Compound, Space group, System, Method, Remark, Net magnetic moment [μB per atom], measured
AgNi, P3m1, -, vdW-DF-cx, -, 0.26, -
vanadium pentasulfide (V2S5), Cmmm, at 1.5 GPa, r2SCAN, -, 0.04, -
beta-NiMn, -, "uniaxial strain ∥ [111]: -4.5%, transverse dimensions constant", PW91, -, 2.13, -
manganese diboride (MnB2), P6/mmm, -, SCAN, not the ground state, 0.71, saturation moment per atom = 0.0633 μB (AlB2 type)
Mn3WP2As2, Pm, (001) plane strained biaxially by +1.2%, PBEsol, -, 0.70, -
Hf2ZrVS8, P-3m1, -, vdW-DF-cx, -, 0.09, -
MnCo, P4/mmm, (110) plane strained biaxially by -3%, LDA (VWN), -, 0.28, -
YNiSn, Pnma, -, PBE, -, 0.00, -
MnFePtNi, P4mm, "(100) biaxial strain, ε∥ = +3%, ε⊥ = 0", LDA, -, 0.00, -
Cu2CrGeO5, P4/nmm, -, PBE+U, -, 0.22, -
FeBC, P6_3mc, -, optB86b-vdW, -, 0.86, -
Ca3FeAl2Si3, P63/mmc, -, PBE, -, 0.00, -
CoCuIr4O8, F-43m, -, RPBE, -, 0.23, -
MnCoSn4, I422, (110) plane strained biaxially by +2.25%, PBE, doubtful, 0.00, -
MnPd, R-3m, -, PBEsol, not the ground state, 2.08, -
WVN2, P4/mmm, on the lattice of ZrVN2, AM05, doubtful, 0.23, -
CsMgMnF6, Imma, -, PBE+U, -, 0.00, -
Sr2ZrRuO6, I4/m, -, SCAN, -, 0.20, -
Re4SSeTe6, P3m1, -, rev-vdW-DF2, doubtful, 0.08, -
Ta3Cr3C4, P3m1, -, PBEsol, -, 0.20, -
CuZrN2, R-3m, -, WC, -, 0.00, -
AuCoSe2, Amm2, -, PBEsol, doubtful, 0.39, -
Li3V3NbO8, C2/m, (001) plane strained biaxially by -1.5%, PBE, -, 0.12, -
Ti2TaVO8, Pmm2, -, WC, -, 0.13, -
VCuI2F, P2/m, -, HSEsol, -, 0.60, -
Co5Ni2SiGe3, P-6m2, at 6 GPa, PBEsol, -, 0.17, -
WReS2Se2, P-6m2, at 4 GPa, optB88-vdW, -, 0.07, -
PbSrRu2O6, Imm2, -, LDA, -, 0.25, -
Re2CoGa, Fm-3m, same cell size and shape as Fe2CoGa, r2SCAN, -, 0.32, -
FeCoB2, Pmc21, +0.8% uniaxial strain along [001], PBE, -, 0.28, -
TiVO4, Cmmm, -1.2% biaxial strain in the (100) plane, LDA, -, 0.17, -
fcc cobalt, -, at 10 GPa, PBEsol, -, 1.60, "Co (Fm-3m) at ambient pressure: net moment = 1.75 μB/atom (extrapolated to 0 K, by extrapolation from cubic alloys)"